r2SCAN+rVV10 predicts that BrFK (space group No. 139) has a volume of 23.1 Å³ per atom.
DFT-HSE06 gives BiCuI₄ (space group No. 74) a volume of 46.8 Å³ per atom.
DFT-r2SCAN gives Be₁₁Gd₂Ir₆ (space group No. 166) a volume of 12.1 Å³ per atom.
DFT-r2SCAN predicts that RbMnO₄ (rubidium permanganate) (space group No. 88) has a volume of 17.2 Å³ per atom. Measurements on RbMnO4 (Pnma) find a volume of 17.42 Å³/atom (diffraction).
DFT-HSE06 gives N₂Sb₂U₃ (space group No. 139) a volume of 22.0 Å³ per atom.
r2SCAN0 predicts that Br₂O₅Sc₂Sr₃ (space group No. 139) has a volume of 17.7 Å³ per atom.
DFT-r2SCAN predicts that B₄PtRhV₄ (space group No. 47) has a volume of 10.2 Å³ per atom.
DFT-r2SCAN gives CoThN2 (space group P4/mmm) a volume of 12.6 Å³ per atom.
DFT-r2SCAN predicts that C₂MgN₂Pt (space group No. 194) has a volume of 12.1 Å³ per atom.
r2SCAN+U gives BiCrO₃ (bismuth chromite) (space group No. 122) a volume of 12.6 Å³ per atom. Measurements on BiCrO3 (C2/c) find a volume of 11.77 Å³/atom (50 K, diffraction).
DFT-r2SCAN gives Ca₂GeRh₄Sb (space group No. 31) a volume of 18.6 Å³ per atom.
DFT-r2SCAN gives Br₇Mn₂Rb₃ (space group No. 139) a volume of 32.9 Å³ per atom.
r2SCAN+rVV10 predicts that AgSbS₂ (silver antimony disulfide) (space group No. 2) has a volume of 22.5 Å³ per atom. Measurements on AgSbS2 (C2/c) find a volume of 23.17 Å³/atom (diffraction).
r2SCAN+rVV10 predicts that K₃O₄Re (space group No. 121) has a volume of 17.9 Å³ per atom.
DFT-r2SCAN predicts that CdSiP₂ (cadmium silicon diphosphide) (space group No. 122) has a volume of 21.2 Å³ per atom.
r2SCAN+U gives BiInO3 (space group R3c) a volume of 14.5 Å³ per atom. Experimentally, BiInO3 (Pna21) has a volume of 13.99 Å³/atom (diffraction).
DFT-PBE gives FeSb₂SiTi₄ (space group No. 140) a volume of 16.8 Å³ per atom.
DFT-r2SCAN gives Nb₃P (space group No. 82) a volume of 16.5 Å³ per atom.
DFT-r2SCAN gives GdZrIr4 (space group F-43m) a volume of 17.4 Å³ per atom.
r2SCAN+rVV10 predicts that BC₂Sc₂ (space group No. 139) has a volume of 11.8 Å³ per atom.
r2SCAN+U predicts that Cr₃H₂O₆ (space group No. 12) has a volume of 8.5 Å³ per atom.
DFT-PBE gives BeCoSiTb (space group No. 63) a volume of 15.3 Å³ per atom.
r2SCAN+D4 predicts that GeH₄ (monogermane) (space group No. 215) has a volume of 15.4 Å³ per atom.
DFT-r2SCAN predicts that CsFe₄KO₇ (space group No. 216) has a volume of 15.2 Å³ per atom.
DFT-r2SCAN predicts that Li₄O₇Ta₂ (space group No. 139) has a volume of 11.0 Å³ per atom.
DFT-r2SCAN predicts that MnNbO₄ (space group No. 119) has a volume of 11.6 Å³ per atom.
DFT-r2SCAN predicts that CsMn2Be2As3 (space group P4mm) has a volume of 21.2 Å³ per atom.
r2SCAN+rVV10 predicts that Cl₆Cu₂Te (space group No. 148) has a volume of 23.5 Å³ per atom.
DFT-r2SCAN predicts that Ti2TaGeB4 (space group P3m1) has a volume of 10.6 Å³ per atom.
r2SCAN+rVV10 gives CuKS (space group No. 62) a volume of 26.8 Å³ per atom.
r2SCAN+rVV10 gives CoFeS₂ (space group No. 49) a volume of 17.6 Å³ per atom.
DFT-r2SCAN gives Br₆CaCs₂Y (space group No. 160) a volume of 37.0 Å³ per atom.